Computed values

formula & symmetry & system & measured & method & remark & result \\
\hline
Mg3Sc2Co2 & C2/m & - & - & r2SCAN & - & shortest distance from Mg to its first shell of neighbours 2.617 Å; longest distance from Mg to its first shell of neighbours 3.361 Å \\
URu2Si2 & I4/mmm & - & - & OFR2 & not the ground state & net magnetic moment 0.41 μB/atom \\
ScIrCoGe & F-43m & - & - & HSE06 & doubtful: it includes the strain energy of another functional's geometry & formation energy -0.79 eV/atom \\
Mg2Cd2ZnS5 & P1 & P1 configuration, 60% heteroatomic pairs & - & r2SCAN & - & calculated band gap 2.56 eV \\
Mg5Y3 & I4/mmm & - & - & r2SCAN & - & volume 26.2 Å³/atom \\
Ti3Mo5 & P4/mmm & under biaxial strain of +1.2% in the (110) plane & - & EAM (force field) & - & volume 16.4 Å³/atom \\
Y4LuP5 & I4/m & - & - & PET-OMat-S (machine-learned potential) & - & lowest optical phonon at the zone centre (negative if imaginary) 94.19 cm⁻¹ \\
C18H10S4 & P-1 & - & - & LDA & - & calculated smallest direct gap 1.047 eV \\
InGe2Te3 & Immm & - & - & PBEsol & - & lowest optical phonon at the zone centre (negative if imaginary) -29.19 cm⁻¹ \\
Ti3Pt3Ge2Si & Imm2 & - & - & SevenNet-l3i5 (machine-learned potential) & without LO-TO splitting & highest zone-center phonon frequency 279 cm-1 \\
V6N & P-31m & - & - & PBEsol+DMFT & - & largest lasting moment of a d shell in the paramagnet 0.290 μB; largest instantaneous moment of a d shell 1.904 μB; mass enhancement of the quasiparticles 1.371 \\
CrMoB4 & P6/mmm & - & - & PBEsol & - & formation energy -0.36 eV/atom \\
FeIr2Ga3 & P4/mmm & - & - & PBEsol & - & calculated band gap 0.00 eV \\
WNb2S6 & P-6m2 & under 1.5 GPa pressure & - & r2SCAN+D3(BJ) & - & volume 18.7 Å³/atom \\
Dy2Si2O7 & C2/m & - & - & HSE12 & - & calculated band gap 6.71 eV \\
iron platinum (FePt) & Pm-3m & - & FePt (P4/mmm): formation enthalpy = -46 kJ/mol (high-temperature direct synthesis calorimetry) & PBEsol & not the ground state & formation energy -0.01 eV/atom \\
Fe5Sn & Cmmm & on the lattice of Fe5Ge & - & PBEsol & doubtful: it relaxed to a cell whose proportions differ from the given one's by over 8% & net magnetic moment 1.45 μB/atom \\
Pt7Sn & Fm-3m & - & - & RPA@r2SCAN & - & formation energy -0.22 eV/atom \\
CsK2Au3C6 & C2/m & - & - & r2SCAN & - & formation energy 0.08 eV/atom \\
PbVO3 & P2_1/m & antiferromagnetic order between adjacent (010) planes & - & HSE06 & - & calculated smallest direct gap 3.084 eV; largest spin moment on one atom 1.000 μB \\
Mg4Pd6SnPb & C2/m & - & - & r2SCAN & - & volume 16.7 Å³/atom \\
CrRh6Ag & P4/mmm & - & - & PBEsol & - & elastic constant C13 186.5 GPa; elastic constant C33 384.4 GPa; elastic constant C44 154.5 GPa; largest spin moment on one atom 0.822 μB; Poisson's ratio (Hill average) 0.278; longitudinal speed of sound in a polycrystal 6.056 km/s \\
BaSrHgSi & F-43m & - & - & r2SCAN & - & shear modulus (Hill average) 22.74 GPa; Young's modulus (Hill average) 56.00 GPa; elastic constant C11 66.72 GPa; elastic constant C12 18.79 GPa; elastic constant C44 21.95 GPa \\
Cs4Tl4Te4SeS & P-1 & under biaxial strain of -2.25% in the (001) plane & - & PET-OMat-S+D3(BJ) (machine-learned potential) & - & energy relative to the unstrained cell 1.405 meV/atom; mean in-plane stress, positive in tension -0.195 GPa \\
TiVS2Se2 & P-3m1 & - & - & r2SCAN+rVV10 & - & volume 19.8 Å³/atom \\
Fe5Pt2 & C2/m & on the lattice of Fe5Co2 & - & PBEsol+SOC & - & net magnetic moment 1.61 μB/atom \\
Rb2PbCd2Se4 & C2/m & at 2 GPa & - & r2SCAN & - & calculated band gap 1.58 eV \\
rhombohedral BiFeO3 & R3c & -1% biaxial strain in the (11-20) plane & - & WC & - & calculated smallest direct gap 0.816 eV \\
ZrAuSn & Pnma & - & - & PET-OMAD-S (machine-learned potential) & - & shear modulus (Hill average) 41.07 GPa; Young's modulus (Hill average) 110.9 GPa; Poisson's ratio (Hill average) 0.350; longitudinal speed of sound in a polycrystal 3.985 km/s; transverse speed of sound in a polycrystal 1.914 km/s; elastic Debye temperature 235.7 K \\
ordered BCl0.5Br2.5 & Pm & under 2 GPa pressure & - & PET-MAD-S 1.6+D3(BJ) (machine-learned potential) & - & volume 25.1 Å³/atom \\
ZnAu & P4/mmm & in the TaAu lattice & unstrained ZnAu (CsCl type, Pm-3m): band gap = 0 eV (a metal, no gap) & LDA & - & calculated band gap 0.00 eV \\
NiCu3Al3 & R3m & - & - & AM05 & doubtful: it includes the strain energy of another functional's geometry & formation energy -0.18 eV/atom \\